Task: estimate the hybrid DFT (HSE06) result for Ca3SnSe4 (No. 123).
Answer: calculated smallest direct gap 0.778 eV

Task: estimate the DFT (r2SCAN) result for AgCuZn4 (C2/m).
Answer: lattice constant a 8.956 Å, lattice constant b 3.413 Å, lattice constant c 5.786 Å, density 8.571 g/cm³, mean distance to the nearest neighbour 2.612 Å and β of the conventional cell 108.5 °

Experiment gives CuWO4 (P-1) an ordered moment of 0.67 μB (for Cu).
Q: What does DFT (r2SCAN) give for triclinic cupric tungstate (No. 2)?
A: The largest spin moment on one atom is 0.685 μB.

Task: estimate the rVV10 result for Ti3S4Te2 (C2/m).
Answer: density of states within about 0.2 eV of the Fermi level 0.328 states/eV per atom

Q: What does WC give for MgMn2Hg2Te5 (No. 8) (on the lattice of MgCd2Hg2Te5)?
A: The magnetic moment is 1.00 μB/atom.

Task: estimate the HSE12 result for MnPd8 (No. 139) (-1.5% biaxial strain in the (110) plane, other dimensions held).
Answer: magnetic moment 0.81 μB/atom

In the lab, MnRu2Sb (Fm-3m) shows an ordered moment of 4.4 μB (for Mn, neutron diffraction).
Q: What does HISS give for Heusler MnRu2Sb?
A: The elastic constant C44 is 134.1 GPa, the largest spin moment on one atom is 4.265 μB, the Poisson's ratio (Hill average) is 0.258, the longitudinal speed of sound in a polycrystal is 6.060 km/s, the transverse speed of sound in a polycrystal is 3.462 km/s and the elastic Debye temperature is 466.7 K.

Task: estimate the DFT (PBEsol) result for SrPt2AlGe (P4/nmm) (remark: without LO-TO splitting).
Answer: highest zone-center phonon 294 cm-1

Q: What does PBEsol+SOC give for MoVTe4 (No. 164) (+1% biaxial strain in the (0001) plane)?
A: The magnetic moment is 0.15 μB/atom.

In experiments on Ba2ZnBi2 (Ibam), a = 7.28, b = 14.325, c = 7.089 Å (200 K, diffraction, on the paper's own axes).
Task: estimate the hybrid DFT (HSE06) result for Ba2ZnBi2 (No. 72) (+1.2% uniaxial strain along [010]).
Answer: lattice constant a 7.334 Å, lattice constant b 14.63 Å, lattice constant c 7.129 Å, density 6.583 g/cm³, mean distance to the nearest neighbour 3.088 Å and shortest distance from Ba to its first shell of neighbours 3.420 Å

Q: What does DFT (r2SCAN) give for Ag2SiSeTe2 (No. 36) (+1.6% biaxial strain in the (100) plane, other dimensions held)?
A: The electron effective mass is 0.12 m_e.

Task: estimate the HSE06+D3(BJ) result for C8H8P2Se2 (No. 15) (at 3 GPa) (remark: doubtful: the k-mesh, or the interpolation on it, may be too coarse).
Answer: calculated band gap 0.00 eV

Task: estimate the RPA@r2SCAN result for GaB2N2P (No. 42).
Answer: formation energy -0.43 eV/atom

Task: estimate the DFT (r2SCAN) result for iron(II) diphosphate (No. 12) (remark: doubtful: this method may have relaxed the cell to another structure than the given one).
Answer: calculated band gap 0.27 eV

Q: What does DFT (PBEsol) give for BaCaPb (Pnma) (-0.5% biaxial strain in the (100) plane)?
A: The calculated band gap is 0.19 eV.

Task: estimate the PET-OMat-S (machine-learned potential) result for AgCuAl4 (No. 12).
Answer: shear modulus (Hill average) 21.06 GPa, Young's modulus (Hill average) 58.37 GPa, Poisson's ratio (Hill average) 0.386, longitudinal speed of sound in a polycrystal 4.827 km/s, transverse speed of sound in a polycrystal 2.079 km/s and elastic Debye temperature 278.3 K

Experimentally, Ga2S3 (β) has a density of 3.63 g/cm³ (300 K).
Q: What does r2SCAN+D3(BJ) give for Ga2S3 (R-3m)?
A: The lattice constant a is 3.523 Å, the lattice constant c is 26.21 Å, the density is 4.167 g/cm³, the mean distance to the nearest neighbour is 2.391 Å, the shortest distance from Ga to its first shell of neighbours is 2.328 Å and the longest distance from Ga to its first shell of neighbours is 2.328 Å.

Task: estimate the HSE12s result for Ti (P6/mmm) (+1% uniaxial strain along [0001], other dimensions held) (remark: doubtful: the average over energy may be far from the value at the Fermi level itself, and can even change the other way).
Answer: density of states within about 0.2 eV of the Fermi level 0.503 states/eV per atom

Q: What does DFT (r2SCAN) give for Pd3NiSn2Sb6 (No. 148) (+1% biaxial strain in the (10-10) plane)?
A: The volume is 22.8 Å³/atom.

Task: estimate the MACE-MPA-0 (machine-learned potential) result for Cr4BC (No. 97).
Answer: bulk modulus 342 GPa

Task: estimate the SCAN0 result for FrMnSb (No. 129).
Answer: magnetic moment 0.00 μB/atom

Q: What does r2SCAN+D3(BJ) give for C2H8N4O3 (No. 14) (at 1.5 GPa)?
A: The lattice constant a is 8.745 Å, the lattice constant b is 4.851 Å, the lattice constant c is 12.51 Å, the density is 1.704 g/cm³, the mean distance to the nearest neighbour is 1.074 Å and the shortest distance from H to its first shell of neighbours is 0.980 Å.

Q: What does DFT (r2SCAN) give for Pb3Te2Br2 (No. 12) (-1.5% biaxial strain in the (001) plane)?
A: The longest distance from Pb to its first shell of neighbours is 3.334 Å and the strain normal to the (001) plane is 0.494 %.

Task: estimate the PET-OMAD-S (machine-learned potential) result for Nb3Ti2Mo2 (R-3m).
Answer: volume 16.4 Å³/atom